{"compound": "HfTi2C3", "space_group": "C2/m", "method": "PBE", "formation energy per atom [eV/atom]": -0.87}
{"compound": "Pb2ZrSnO6", "space_group": "I4mm, tetragonal", "method": "PBE", "calculated band gap [eV]": 2.36}
{"compound": "fcc palladium", "method": "r²SCAN", "near-Fermi-level density of states (DOS, window half-width ≈ 0.2 eV) [states/eV per atom]": 2.134, "mean Fermi velocity ⟨vF⟩ [10⁵ m/s]": 2.836}
{"compound": "Cu6AsPO8", "space_group": "P23, cubic", "method": "SevenNet-l3i5 (machine-learned potential)", "volume per atom [Å3/atom]": 11.5}
{"compound": "TaTi2Ni2Si3", "space_group": "Pm", "method": "vdW-DF", "near-Fermi-level density of states (DOS, window half-width ≈ 0.2 eV) [states/eV per atom]": 0.879}
{"compound": "Mg3Zn3SSe5", "space_group": "P3m1, trigonal", "method": "HSE06", "calculated direct band gap [eV]": 2.911}
{"compound": "HfSn3O8", "space_group": "Immm", "method": "PBE", "volume per atom [Å3/atom]": 12.7}
{"compound": "V2SnO6", "space_group": "R3m, rhombohedral", "method": "PBE+U", "volume per atom [Å3/atom]": 15.0}
{"compound": "LiZn2InSe4", "space_group": "I-42m, tetragonal", "system": "at 0.5 GPa", "method": "r²SCAN", "volume per atom [Å3/atom]": 24.1}
{"compound": "Ga2Sb2S3Te2Se", "system": "2D form", "method": "AM05", "hole conductivity effective mass (directional harmonic mean) [m_0]": 0.261}
{"compound": "rock salt lithium bromide", "system": "+5.4% shear strain between [001] and [110]", "measured": "unstrained LiBr (Fm-3m): static permittivity = 13.25 (tabulated)", "method": "PBEsol", "static relative permittivity": 12.5}
{"compound": "AlB2N2As", "space_group": "Cm", "system": "on the lattice of AlB2N2P", "method": "rVV10", "⟨dNN⟩ [Å]": 1.594, "average nearest-neighbor distance at the 2-coordinate As site [Å]": 1.974}
{"compound": "CsPbBr2Cl", "space_group": "P4/mmm, tetragonal", "system": "+1% biaxial strain in the (110) plane", "measured": "unstrained CsPbBr2Cl (alloy, Pnma): band gap = 2.59 eV", "method": "GW (G₀W₀@PBE)", "calculated direct band gap [eV]": 2.340}
{"compound": "molybdenum disulphide (MoS2)", "system": "2D form, +4% biaxial strain in its plane", "method": "PBE", "remark": "without LO-TO splitting", "highest optical phonon frequency at Γ [1/cm]": 437}
{"compound": "lithium titanium silicate (Li2TiSiO5)", "space_group": "P4/nmm, tetragonal", "system": "+1.5% biaxial strain in the (001) plane", "method": "r²SCAN", "hole conductivity effective mass (directional harmonic mean) [m_0]": 1.493, "energy relative to the unstrained structure [meV/atom]": 3.013, "direction-averaged in-plane stress σip (positive for tension) [GPa]": 3.302}
{"compound": "Ta2MoCo9", "space_group": "R-3m, rhombohedral", "method": "EAM (force field)", "polycrystalline shear modulus in the Voigt-Reuss-Hill approximation [GPa]": 60.55, "Young's modulus E in the Hill approximation [GPa]": 164.9, "elastic stiffness coefficient c11 [GPa]": 301.3, "elastic stiffness coefficient c12 [GPa]": 169.7, "elastic stiffness coefficient c13 [GPa]": 130.3, "elastic stiffness coefficient c33 [GPa]": 327.1}
{"compound": "CeOTe", "space_group": "P3m1", "system": "+0.8% biaxial strain in the (11-20) plane", "method": "PBE", "largest local spin magnetic moment μ_spin [μB]": 0.153, "energy relative to the unstrained structure [meV/atom]": 0.306, "direction-averaged in-plane stress σip (positive for tension) [GPa]": 0.289}
{"compound": "ZnSiS3", "space_group": "R3c, rhombohedral", "system": "+1% uniaxial strain along [0001]", "method": "PBE", "a [Å]": 6.069, "cell parameter along the c axis [Å]": 16.41, "density [g/cm^3]": 3.611, "⟨dNN⟩ [Å]": 2.295, "d_min(Si–first shell) [Å]": 2.262, "distance from Si to its farthest first-shell neighbor [Å]": 2.515}
{"compound": "Ba2CaMoO6", "space_group": "Fm-3m, cubic", "method": "HSE06@PBE", "calculated direct band gap [eV]": 3.928}
{"compound": "MgSnSTe", "space_group": "P4/mmm, tetragonal", "method": "PBEsol", "near-Fermi-level density of states (DOS, window half-width ≈ 0.2 eV) [states/eV per atom]": 0.093}
{"compound": "BaNi2GeAs", "space_group": "C2/m, monoclinic", "system": "C2/m order with 56% unlike pairs", "method": "PBEsol", "near-Fermi-level density of states (DOS, window half-width ≈ 0.4 eV) [states/eV per atom]": 0.611, "energy measured from that of the C2/m ordering with an unlike-pair fraction of 44% [meV/atom]": -7.336}
{"compound": "CdGaS2Cl", "space_group": "P2/m", "method": "PBE", "a [Å]": 4.423, "cell length b [Å]": 3.532, "cell parameter along the c axis [Å]": 7.820, "density [g/cm^3]": 3.887, "⟨dNN⟩ [Å]": 2.497, "β (conventional cell) [degrees]": 99.90}
{"compound": "zinc metastannate (ZnSnO3)", "space_group": "C2/m, monoclinic", "method": "PBE", "a [Å]": 13.04, "cell length b [Å]": 3.276, "cell parameter along the c axis [Å]": 6.174, "density [g/cm^3]": 6.026, "⟨dNN⟩ [Å]": 1.988, "β (conventional cell) [degrees]": 104.2}
{"compound": "CsZnF3", "space_group": "Pm-3m", "method": "SCAN", "electron effective mass [m_0]": 0.42}
{"compound": "InAg7O4", "space_group": "C2/m, monoclinic", "method": "PBEsol", "d_min(O–first shell) [Å]": 2.056, "distance from O to its farthest first-shell neighbor [Å]": 2.283}
{"compound": "W3MoTe8", "space_group": "P-6m2, hexagonal", "method": "optB88-vdW", "formation energy per atom [eV/atom]": -0.08}
{"compound": "P2SeS2", "system": "sheet, on the lattice of As2SeS2", "method": "PBE", "conduction band minimum below the vacuum level [eV]": 3.76}
{"compound": "MgZn2Te3", "space_group": "P3m1, trigonal", "method": "PET-OMAD-S (machine-learned potential)", "formation energy per atom [eV/atom]": -0.53}
{"compound": "Al2Ni", "space_group": "P-3m1, trigonal", "method": "PBEsol", "density [g/cm^3]": 4.613, "⟨dNN⟩ [Å]": 2.452, "a [Å]": 2.781, "cell parameter along the c axis [Å]": 6.056, "average nearest-neighbor distance at the 12-coordinate Ni site [Å]": 2.616}
{"compound": "ZrTi3Si4", "space_group": "Pmm2, orthorhombic", "method": "PBE", "a [Å]": 3.681, "cell length b [Å]": 7.497, "cell parameter along the c axis [Å]": 4.572, "density [g/cm^3]": 4.569, "⟨dNN⟩ [Å]": 2.620}
{"compound": "Pb2SSe", "space_group": "R-3m", "method": "PBE", "polycrystalline shear modulus in the Voigt-Reuss-Hill approximation [GPa]": 28.49, "Young's modulus E in the Hill approximation [GPa]": 71.73, "elastic stiffness coefficient c11 [GPa]": 85.47, "elastic stiffness coefficient c12 [GPa]": 26.34, "elastic stiffness coefficient c13 [GPa]": 37.20}
{"compound": "In3PSb2", "space_group": "I4/mmm, tetragonal", "method": "r2SCAN+D3(BJ)", "remark": "doubtful: it includes the strain energy of another functional's geometry", "formation energy per atom [eV/atom]": -0.02}